First-principles data

crystal; symmetry; case; theory; remark; work function [eV]; experimental value
In4Li5; -; (0001) thin film, ~9 Å slab cut parallel to the {111} planes of the cubic parent structure; DFT (PBEsol); doubtful; 2.88; -
(10-11)-oriented alpha-molybdenum diboride surface; -; slab thickness = 6.1 Å; DFT-LDA; -; 5.06; -
(111)-oriented L12 Pt3Pd surface; -; slab thickness = 4.6 Å; DFT (PBE); -; 5.54; -
vanadium dioxide(R); -; (100) facet, slab thickness = 11.4 Å; DFT (PBEsol); -; 5.76; VO2 (P21/c): work function = 4.81 eV
MoSeTe; Pmn21; sheet, 4 layers; DFT-LDA; doubtful; 5.10; -
θ-TaN; P-6m2; (11-20) surface, 5.9 Å film; DFT (PBE); -; 4.41; TaN (phase not stated): work function = 4.3 eV (film, approximate, gate metal)
(110)-oriented Ni4Mo surface; I4/m, #87; slab thickness = 12.2 Å; DFT (PBE); -; 4.54; -
(010)-oriented ordered W0.6Mo0.4 surface; Fmmm, #69; slab thickness = 9.0 Å; DFT (PBE); -; 4.77; -
graphite (carbon); P6_3/mmc, #194; 2D form, 2 monolayers; DFT-LDA; doubtful; 4.52; C (epitaxial graphene on buffer layer, P63/mmc): work function = 4.28 eV (monolayer, XPEEM photoemission threshold)
InS; -; Ge substituting for In in a sheet, 5.56% Ge; DFT (PBEsol); doubtful; 4.58; -
Cu3Sn; -; (0001) film, about 8 Å thick; WC; -; 4.54; -
(10-10)-oriented hexagonal close-packed aluminum surface; -; slab thickness = 14.8 Å; DFT (PBE); -; 4.24; Al (α-Al, fcc, Fm-3m): work function = 4.28 eV